compound  symmetry  system  method  remark  result  experiment
Rb₂Se₅  C2/m  using the K₂Se₅ cell parameters  HSE06  -  computed minimum direct energy gap 1.885 eV; orientationally averaged effective hole mass (harmonic average) 0.489 m0  -
L21-TiNi₂Al  -  -0.8% (001) biaxial strain  MEAM (force field)  -  cell volume per atom 12.2 A^3/atom  -
Au₄Ge  I4̄2m  -  PET-OMat-S (machine-learned potential)  -  cell volume per atom 19.6 A^3/atom  -
Pd₆AuPt  P4/mmm  -  HISS+SOC  -  DOS within ~0.2 eV of E_F 0.741 states/eV per atom  -
Pt₂AuAl  P4/mmm  -  MS1  doubtful  ⟨v_F⟩ 9.885 10⁵ m/s  -
TiWCo₂Si₄  P2/m  -  PET-OMat-S (machine-learned potential)  -  lowest Γ-point phonon frequency excluding acoustic modes (imaginary reported as negative) 119.1 1/cm  -
ordered Rb₀.₅K₀.₅CuH₂  F4̄3m  -  r²SCAN-L  -  CBM effective mass 0.25 m0  -
KPbBr₃  R3̄c  -  HSE06  -  formation energy per atom -1.40 eV atom⁻¹  -
Ce₃Ni₂B₂N₃  I4/mmm  +1% (001) biaxial strain  HSE06  -  computed energy gap 0.00 eV  -
C₂₂H₂₄Se₄  P1̄  using the C₂₂H₂₄S₄ cell parameters  rVV10  without LO-TO splitting  highest optical phonon frequency at Γ 3131 1/cm  -
KAu₂P  I4̄2d  -1.5% (001) biaxial strain  TPSS  -  cell volume per atom 30.9 A^3/atom  -
orthorhombic ZnGeN2  Pna21  +1.5% uniaxial strain along [100]  SevenNet-l3i5+D3(BJ) (machine-learned potential)  -  E(ε) − E(0) 1.875 meV per atom; uniaxial stress (+ tensile, − compressive) 3.507 GPa  -
Sr₂Sc₂O₅  P4/mmm  uniaxial strain ∥ [100]: -3%, transverse dimensions constant  r2SCAN  doubtful  orientationally averaged effective hole mass (harmonic average) 1.156 m0  -
NbV4Rh  F-43m  +3% uniaxial strain along [001]  HSE06  -  computed energy gap 0.00 eV  -
Mg₃YTe₄  Cmmm  -  r2SCAN  -  cell length a 8.659 Å; length of lattice vector b 12.14 Å; unit-cell parameter c 4.201 Å; crystal density 5.058 g/cc; average nearest-neighbour interatomic distance 2.991 Å; min. Te–1NN distance 2.953 Å  -
AsF₄  P1  -  vdW-DF-C09  -  computed minimum direct energy gap 4.928 eV  -
TaWV₂Se₈  Imm2  spin polarization neglected  HLE17  -  DOS within ~0.4 eV of E_F 0.676 states/eV per atom  -
Bi₂InS₄I  C2/m  -  PBEsol  doubtful  orientationally averaged effective hole mass (harmonic average) 0.702 m0  -
Ta₂VO₆  P4₂/mnm  +2% (001) biaxial strain  EV93  not the ground state  net magnetic moment μ 0.33 Bohr magnetons per atom  -
USn₃  Pm3̄m  -  MACE-MPA-0 (machine-learned potential)  not the ground state  bulk modulus B_0 83 GPa  -
CO₂-III  -  -  HSE06+D3  doubtful: two programs disagree under rVV10  cell length a 5.581 Å; length of lattice vector b 4.969 Å  -
ordered Ga₀.₈Al₀.₂As₀.₆Sb₀.₄  Imm2  P = 2 GPa  HSE06  -  cell length a 4.109 Å; length of lattice vector b 4.110 Å; unit-cell parameter c 28.95 Å; crystal density 5.258 g/cc; average nearest-neighbour interatomic distance 2.501 Å; min. Al–1NN distance 2.459 Å  -
Hf₃ScBi₂As₂  P3m1  -  r2SCAN  -  elastic tensor component C33 165.9 GPa; elastic tensor component C44 90.63 GPa; Voigt-Reuss-Hill Poisson ratio ν_VRH 0.265; polycrystalline longitudinal sound velocity 4.110 km s⁻¹; speed of sound (shear waves, polycrystal) 2.324 km s⁻¹; θ_D from elastic constants 271.9 K  -
ZnS  P6₃mc  -  Stillinger-Weber (force field)  -  cell volume per atom 19.7 A^3/atom  ZnS (4-layer polytype, P63mc): volume 19.81 Å³/atom (diffraction)